SevenNet-0 (machine-learned potential) gives CaHfO2F2 in R3m, no. 160 a C44 of 69.94 GPa, a Poisson's ratio (Voigt–Reuss–Hill average) of 0.307, a polycrystalline P-wave velocity of 5.654 km/s, a polycrystalline shear wave velocity of 2.982 km/s and an elastic Debye temperature θD of 428.0 K. MACE-MPA-0 (machine-learned potential) gives YSc2In2N5 in R-3m a C44 of 82.29 GPa. CHGNet 0.3.0 (machine-learned potential) predicts that Li2VNbO6 in R-3 (on the lattice of Li2TaNbO6) has a C44 of 72.44 GPa, a Poisson's ratio (Voigt–Reuss–Hill average) of 0.117, a polycrystalline P-wave velocity of 5.868 km/s, a polycrystalline shear wave velocity of 3.865 km/s and an elastic Debye temperature θD of 565.1 K. DFT-PBE predicts that wurtzite gallium(III) antimonide in P6_3mc, no. 186 has a C44 of 23.17 GPa, a Poisson's ratio (Voigt–Reuss–Hill average) of 0.242, an estimated Vickers hardness (empirical correlation) of 4.223 GPa, a polycrystalline P-wave velocity of 3.937 km/s, a polycrystalline shear wave velocity of 2.297 km/s and an elastic Debye temperature θD of 244.1 K. In the lab, GaSb (F-43m) shows a Knoop hardness of 4.41 GPa, a longitudinal speed of sound of 4.26 km/s (298 K) and a transverse speed of sound of 2.52 km/s. In the lab, GaSb (cubic, F-43m) shows a Debye temperature of 269 K (300 K). In the lab, GaSb (zincblende, F-43m) shows a Poisson's ratio of 0.31. SevenNet-l3i5 (machine-learned potential) gives Cu2ZnSiO4 in P-3m1 a C44 of 16.53 GPa, a Poisson's ratio (Voigt–Reuss–Hill average) of 0.393, a polycrystalline P-wave velocity of 6.058 km/s, a polycrystalline shear wave velocity of 2.543 km/s and an elastic Debye temperature θD of 385.7 K. GFN1-xTB (tight binding) gives Ga4AlP5 in R3m, no. 160 a C44 of 34.83 GPa, a Poisson's ratio (Voigt–Reuss–Hill average) of 0.260, an estimated Vickers hardness (empirical correlation) of 5.915 GPa, a polycrystalline P-wave velocity of 5.931 km/s, a polycrystalline shear wave velocity of 3.376 km/s and an elastic Debye temperature θD of 397.2 K. DFT-PBE predicts that InGaSb2 in P3m1, no. 156 (remark: doubtful) has a C44 of 18.41 GPa, a Poisson's ratio (Voigt–Reuss–Hill average) of 0.261, an estimated Vickers hardness (empirical correlation) of 3.381 GPa, a polycrystalline P-wave velocity of 3.602 km/s, a polycrystalline shear wave velocity of 2.047 km/s and an elastic Debye temperature θD of 210.7 K. SevenNet-0 (machine-learned potential) predicts that gadolinium orthoaluminate in P3m1, no. 156 has a C44 of 38.61 GPa, a Poisson's ratio (Voigt–Reuss–Hill average) of 0.280, a polycrystalline P-wave velocity of 3.617 km/s, a polycrystalline shear wave velocity of 1.998 km/s and an elastic Debye temperature θD of 283.6 K. When GdAlO3 (perovskite structure, Pnma) is measured, the longitudinal speed of sound is 6.75 km/s (polycrystal). When GdAlO3 (perovskite, Pnma) is measured, the transverse speed of sound is 4.02 km/s (isotropic aggregate). MACE-MPA-0+D3(BJ) (machine-learned potential) gives Ge2S3Se in P3m1, no. 156 (using the Sn2S3Se cell parameters) a C44 of 5.65 GPa and a Poisson's ratio (Voigt–Reuss–Hill average) of 0.228. DFT-PBE gives face-centered cubic platinum a C44 of 80.36 GPa. In experiments on it, the C44 is 76.5 GPa (fcc). DFT-PBEsol predicts that Sn2SbCl in P-6m2 has a C44 of 19.70 GPa, a Poisson's ratio (Voigt–Reuss–Hill average) of 0.359, a polycrystalline P-wave velocity of 3.204 km/s, a polycrystalline shear wave velocity of 1.504 km/s and an elastic Debye temperature θD of 163.3 K. MACE-MPA-0 (machine-learned potential) predicts that Ag4TiS4 in I-42m has a C44 of 10.14 GPa, a Poisson's ratio (Voigt–Reuss–Hill average) of 0.359, a polycrystalline P-wave velocity of 3.399 km/s, a polycrystalline shear wave velocity of 1.595 km/s and an elastic Debye temperature θD of 188.8 K. DFT-PBEsol predicts that CsCl-type PdLi in Pm-3m, no. 221 has a C44 of 50.07 GPa, a Poisson's ratio (Voigt–Reuss–Hill average) of 0.340, a polycrystalline P-wave velocity of 4.136 km/s, a polycrystalline shear wave velocity of 2.038 km/s and an elastic Debye temperature θD of 290.4 K. GFN1-xTB (tight binding) gives InP in R-3m a C44 of 17.86 GPa. DFT-PBE gives palladium in Fm-3m, no. 225 a C44 of 63.72 GPa. When it is measured, the C44 is 71.37 GPa (single crystal, 293 K, ultrasonic). MACE-MPA-0 (machine-learned potential) predicts that RuCu3 in P-6m2, no. 187 has a C44 of 52.55 GPa, a Poisson's ratio (Voigt–Reuss–Hill average) of 0.337, a polycrystalline P-wave velocity of 4.959 km/s, a polycrystalline shear wave velocity of 2.460 km/s and an elastic Debye temperature θD of 353.1 K. PET-OMat-S (machine-learned potential) gives Mn6PbGe in P4/mmm, no. 123 (remark: not the ground state) a C44 of 113.3 GPa, a Poisson's ratio (Voigt–Reuss–Hill average) of 0.243, a polycrystalline P-wave velocity of 4.316 km/s, a polycrystalline shear wave velocity of 2.515 km/s and an elastic Debye temperature θD of 351.6 K. PET-OMat-S (machine-learned potential) gives TiNb2N3 in P4/mmm, no. 123 a C44 of 56.54 GPa, a Poisson's ratio (Voigt–Reuss–Hill average) of 0.335, a polycrystalline P-wave velocity of 7.566 km/s, a polycrystalline shear wave velocity of 3.772 km/s and an elastic Debye temperature θD of 573.0 K. DFT-PBEsol predicts that MoNi2Al in Fm-3m, no. 225 has a C44 of 109.1 GPa and a Poisson's ratio (Voigt–Reuss–Hill average) of 0.397. DFT-PBE gives GaInN2 in P4/mmm, no. 123 a C44 of 137.8 GPa, a Poisson's ratio (Voigt–Reuss–Hill average) of 0.251, a polycrystalline P-wave velocity of 6.391 km/s, a polycrystalline shear wave velocity of 3.688 km/s and an elastic Debye temperature θD of 538.2 K. MACE-MPA-0 (machine-learned potential) gives Cu2ScGaO4 in P-3m1, no. 164 a C44 of 25.57 GPa. DFT (LDA) gives antimony tritelluride in R-3m, no. 166 (under 4.5 GPa) a C44 of 65.29 GPa. WC gives As in Pm-3m a C44 of 25.26 GPa. DFT-PBEsol predicts that vanadium monocarbide in Fm-3m, no. 225 (using the TiC cell parameters) has a C44 of 164.2 GPa, a Poisson's ratio (Voigt–Reuss–Hill average) of 0.174, a polycrystalline P-wave velocity of 8.701 km/s, a polycrystalline shear wave velocity of 5.468 km/s and an elastic Debye temperature θD of 834.3 K. As measured, unstrained VC (Fm-3m) has a Poisson's ratio of 0.22 (298 K). DFT (LDA) gives GaAlSe3 in R-3, no. 148 a C44 of 22.66 GPa, a Poisson's ratio (Voigt–Reuss–Hill average) of 0.335, a polycrystalline P-wave velocity of 4.722 km/s, a polycrystalline shear wave velocity of 2.354 km/s and an elastic Debye temperature θD of 287.0 K. PET-OMat-S+D3(BJ) (machine-learned potential) predicts that Ga4Al2P3As3 in P3m1 has a C44 of 35.19 GPa, a Poisson's ratio (Voigt–Reuss–Hill average) of 0.259, an estimated Vickers hardness (empirical correlation) of 6.445 GPa, a polycrystalline P-wave velocity of 5.604 km/s, a polycrystalline shear wave velocity of 3.194 km/s and an elastic Debye temperature θD of 380.0 K. PET-OMat-S (machine-learned potential) predicts that TiCrSb in P-62m has a C44 of 50.06 GPa, a Poisson's ratio (Voigt–Reuss–Hill average) of 0.359, a polycrystalline P-wave velocity of 4.462 km/s, a polycrystalline shear wave velocity of 2.090 km/s and an elastic Debye temperature θD of 269.2 K. SevenNet-0 (machine-learned potential) predicts that Ag3BSe3 in R-3c, no. 167 (remark: doubtful: it relaxed to a cell whose proportions differ from the given one's by over 8%) has a C44 of 12.63 GPa, a Poisson's ratio (Voigt–Reuss–Hill average) of 0.387, a polycrystalline P-wave velocity of 3.007 km/s, a polycrystalline shear wave velocity of 1.290 km/s and an elastic Debye temperature θD of 149.4 K. PET-OMAD-S+D3(BJ) (machine-learned potential) predicts that Al4As3Sb in R3m, no. 160 has a C44 of 29.62 GPa, a Poisson's ratio (Voigt–Reuss–Hill average) of 0.289, an estimated Vickers hardness (empirical correlation) of 4.911 GPa, a polycrystalline P-wave velocity of 5.238 km/s, a polycrystalline shear wave velocity of 2.854 km/s and an elastic Debye temperature θD of 330.3 K. DFT-PBEsol predicts that Al2NP in P3m1, no. 156 has a C44 of 48.84 GPa, a Poisson's ratio (Voigt–Reuss–Hill average) of 0.295, an estimated Vickers hardness (empirical correlation) of 8.382 GPa, a polycrystalline P-wave velocity of 8.337 km/s, a polycrystalline shear wave velocity of 4.494 km/s and an elastic Debye temperature θD of 606.4 K. PET-OMat-S (machine-learned potential) predicts that CaMnSb2 in I4/mmm (remark: not the ground state) has a C44 of 13.91 GPa. SevenNet-0 (machine-learned potential) gives Mg2ZrGeO6 in R3 a C44 of 63.33 GPa, a Poisson's ratio (Voigt–Reuss–Hill average) of 0.284, a polycrystalline P-wave velocity of 7.063 km/s, a polycrystalline shear wave velocity of 3.878 km/s and an elastic Debye temperature θD of 578.5 K.